First-principles data

According to hybrid DFT (HSE06), BaNCOI(001) surface (Pnma) (17.7 Å slab) has a computed E_gap of 4.99 eV.
At the hybrid DFT (HSE06) level, NbRh(001) surface (Pmma) (4.8 Å slab) shows a computed E_gap of 0.00 eV. Experimentally, bulk NbRh (phase not stated) has a band gap of 0 eV (a metal, no gap).
At the optPBE-vdW level, Hf2NbVN4(010) surface (Cm) (6.2 Å slab) shows a WF of 3.75 eV.
According to DFT (LDA), the (100) surface of YTi2Ir2 (I4/mmm) (6.3 Å film) has a mean density of states in a window of roughly ±0.2 eV centred on E_F of 1.221 states/eV per atom.
According to optPBE-vdW, Ti4Ta4W3(100) surface (C2/m) (14.4 Å slab) has a computed E_gap of 0.00 eV.
At the EAM (force field) level, Co2Ag5Al (P4mm) shows a Hill-averaged shear modulus G_H of 41.76 GPa, an E_Hill of 112.4 GPa, a highest Gamma-point phonon wavenumber of the calculated cell of 273.3 cm-1, a Poisson's ratio from the Hill-averaged bulk and shear moduli of 0.346, a v_L (polycrystal) of 4.410 km/s and a polycrystalline shear wave velocity of 2.141 km/s.
According to SevenNet-0+D3(BJ) (machine-learned potential), Bi2Te2Se (Cm) has a formation energy from the elements of -0.30 eV/atom. Measurements on Bi2Te2Se (R-3m) find a formation enthalpy of -101.6 kJ/mol, or -0.2106 eV/atom (powder, 298 K, EMF of concentration cells).
According to DFT (PBEsol), the (11-20) surface of RbHS (R3m) (10.3 Å film) (remark: doubtful: this method may have relaxed the cell to another structure than the given one) has an E_vac − E_VBM of 4.63 eV.
According to hybrid DFT (HSE06), CaLaZn(110) surface (I4mm) (10.2 Å slab) has a mean density of states in a window of roughly ±0.2 eV centred on E_F of 0.828 states/eV per atom.
At the DFT (PBEsol) level, a neutral titanium self-interstitial in Ti3InS6 (R-3) (supercell size: 40 atoms) shows a mean density of states in a window of roughly ±0.4 eV centred on E_F of 0.465 states/eV per atom.
At the rVV10 level, a 2D form of GaAlSeS (P3m1) (1-layer slab) (remark: doubtful) shows an electron affinity (EA) of 3.56 eV.
According to r²SCAN-L, YPt2Ga (P63/mmc) (remark: doubtful: it includes the strain energy of another functional's geometry) has a formation energy from the elements of -1.07 eV/atom.
At the sX-LDA level, MgBi2O6 (P42/mnm) shows a computed maximum bandgap in the neighbourhood of the Fermi energy of 0.948 eV and a computed energy gap between occupied and unoccupied states of 0.948 eV. Measurements on it find an optical gap of 1.8 eV (at an unstated temperature, on a degenerate n-type polycrystal).
According to DFT (r2SCAN), Sb substituting for Te (site 3 of 5) in a sheet of In2Ga4Te5Se (1 in 15) (remark: doubtful) has a substitution energy E_sub of 1.62 eV.
At the DFT (LDA) level, RuZnCd5 (Immm) shows a mean density of states in a window of roughly ±0.4 eV centred on E_F of 0.409 states/eV per atom.
At the optB86b-vdW level, Sr2Ni4Ga3Sn (C222) shows a mean density of states in a window of roughly ±0.4 eV centred on E_F of 0.587 states/eV per atom.
At the rMS-RPBEl level, a neutral ruthenium-on-silicon antisite defect (next to 6 Ru and 3 Zr) in ZrRuSi (Cc) (36-atom cell, chemical potentials of the pure elements) (remark: doubtful: it includes the strain energy of another functional's geometry) shows an energy of formation of 2.22 eV.
According to hybrid DFT (HSE06), Li2GeS3 (Imm2) has an electron band mass of 0.42 m_e.
At the TM level, Ti2PdNi2(100) surface (P4/mbm) (10.1 Å slab) shows a mean density of states in a window of roughly ±0.2 eV centred on E_F of 0.792 states/eV per atom.
At the DFT (r2SCAN) level, a neutral aluminum vacancy (site 1 of 2) in V12MnAl3 (Pmmm) (32-atom cell, chemical potentials of the pure elements) shows an energy of formation of 3.99 eV.
According to DFT (LDA), a molybdenum-for-chromium substitution (4-fold site) in MgCr5Se8 (I-4m2) (1 in every 10 substituted) (remark: doubtful: it includes the strain energy of another functional's geometry) has a substitution energy E_sub of 1.56 eV.
According to DFT (PBEsol), TiVO4 (C2221) has a lowest zone-center optical phonon frequency (negative if imaginary) of -31.88 cm-1.
At the PBEsol+DMFT level, SrPd3Ag2 (P6/mmm) shows a largest persistent d-electron local moment in the paramagnet of 0.011 μ_B, a largest equal-time local magnetic moment of any d shell of 0.524 μ_B and a quasiparticle mass renormalization of 1.014.
According to DFT (PBEsol), ordered Ta0.5Nb2.5Te4 (Pm) has a formation energy from the elements of -0.48 eV/atom.